First-principles data

Q: What does HSE give for Sr3MoO6 (C2/m)?
A: The density ρ is 5.104 g/cm³, the mean NN distance is 2.086 Å, the unit-cell parameter c is 5.966 Å, the β (conventional cell) is 123.4 ° and the avg. 1NN shell distance (Sr site) is 2.506 Å.

Task: estimate the r²SCAN result for Rb<sub>2</sub>HfFBr<sub>5</sub> (#107).
Answer: density ρ 4.240 g/cm³, mean NN distance 2.717 Å, lattice parameter along the a axis 7.633 Å, unit-cell parameter c 10.32 Å and avg. 1NN shell distance (F site) 1.930 Å

Q: What does r²SCAN give for BaCaOSe (#186)?
A: The density ρ is 4.091 g/cm³, the mean NN distance is 2.439 Å, the lattice parameter along the a axis is 4.385 Å, the unit-cell parameter c is 13.28 Å and the average nearest-neighbor distance at the 3-coordinate Se site is 2.818 Å.

Q: What does r²SCAN give for CuInSiSe<sub>4</sub> (#82)?
A: The density ρ is 4.917 g/cm³, the mean NN distance is 2.356 Å, the lattice parameter along the a axis is 5.834 Å, the unit-cell parameter c is 10.37 Å and the average nearest-neighbor distance at the 4-coordinate In site is 2.616 Å.

Q: What does r²SCAN give for Nb<sub>2</sub>Ru<sub>2</sub>CN (#6)?
A: The density ρ is 9.107 g/cm³, the mean NN distance is 2.043 Å, the lattice parameter along the a axis is 4.900 Å, the cell length b is 3.090 Å, the unit-cell parameter c is 5.386 Å and the β (conventional cell) is 112.2 °.

Q: What does r²SCAN give for CaGa<sub>6</sub> (#123)?
A: The density ρ is 5.483 g/cm³, the mean NN distance is 2.561 Å, the lattice parameter along the a axis is 4.250 Å, the unit-cell parameter c is 7.685 Å and the average nearest-neighbor distance at the 16-coordinate Ca site is 3.309 Å.

Task: estimate the r²SCAN result for Ti6O (P-31m).
Answer: density ρ 4.723 g/cm³, mean NN distance 2.088 Å, lattice parameter along the a axis 5.104 Å, unit-cell parameter c 4.726 Å and avg. 1NN shell distance (Ti site) 2.088 Å
Experiment gives it a = 5.13, c = 4.74 Å (diffraction).

Task: estimate the r2SCAN+rVV10 result for molybdenum(III) iodide (#12).
Answer: density ρ 5.554 g/cm³, mean NN distance 2.805 Å, lattice parameter along the a axis 6.971 Å, cell length b 12.07 Å, unit-cell parameter c 7.150 Å and β (conventional cell) 108.6 °

Q: What does r²SCAN give for Rb<sub>2</sub>SnCl<sub>4</sub>Br<sub>2</sub> (#139)?
A: The density ρ is 3.502 g/cm³, the mean NN distance is 2.760 Å, the lattice parameter along the a axis is 7.350 Å, the unit-cell parameter c is 10.38 Å and the average nearest-neighbor distance at the 6-coordinate Sn site is 2.506 Å.

Task: estimate the r²SCAN result for Ag<sub>2</sub>HgGeTe<sub>2</sub>S<sub>2</sub> (#5).
Answer: density ρ 6.189 g/cm³, mean NN distance 2.462 Å, lattice parameter along the a axis 13.40 Å, cell length b 5.973 Å, unit-cell parameter c 5.967 Å and β (conventional cell) 114.8 °

Q: What does HSE give for Pb<sub>3</sub>HgSe<sub>2</sub>Te<sub>2</sub> (#160)?
A: The density ρ is 8.286 g/cm³, the mean NN distance is 2.986 Å, the lattice parameter along the a axis is 4.436 Å, the unit-cell parameter c is 43.57 Å and the average nearest-neighbor distance at the 6-coordinate Hg site is 3.038 Å.

Task: estimate the r²SCAN result for Ti<sub>3</sub>Ir<sub>2</sub>AgGaAl<sub>2</sub> (#38).
Answer: density ρ 9.082 g/cm³, mean NN distance 2.637 Å, lattice parameter along the a axis 2.987 Å, cell length b 12.67 Å, unit-cell parameter c 7.338 Å and average nearest-neighbor distance at the 11-coordinate Ag site 2.742 Å

Task: estimate the r²SCAN result for NbSi<sub>3</sub>C<sub>4</sub> (#8).
Answer: density ρ 4.123 g/cm³, mean NN distance 1.914 Å, lattice parameter along the a axis 10.65 Å, cell length b 3.131 Å, unit-cell parameter c 5.523 Å and β (conventional cell) 99.77 °

Q: What does r²SCAN give for Hg7STe6 (R-3m)?
A: The density ρ is 9.601 g/cm³, the mean NN distance is 2.985 Å, the lattice parameter along the a axis is 4.240 Å, the unit-cell parameter c is 73.38 Å and the average nearest-neighbor distance at the 6-coordinate Hg site is 3.009 Å.

Task: estimate the r²SCAN result for Y<sub>2</sub>TeSeH<sub>2</sub> (#187).
Answer: density ρ 5.904 g/cm³, mean NN distance 2.521 Å, lattice parameter along the a axis 3.919 Å, unit-cell parameter c 8.168 Å and average nearest-neighbor distance at the 3-coordinate Y site 2.263 Å

Q: What does r²SCAN give for Ba<sub>2</sub>AuO<sub>2</sub>Br (#166)?
A: The density ρ is 5.964 g/cm³, the mean NN distance is 2.437 Å, the lattice parameter along the a axis is 4.338 Å, the unit-cell parameter c is 29.91 Å and the average nearest-neighbor distance at the 2-coordinate Au site is 2.006 Å.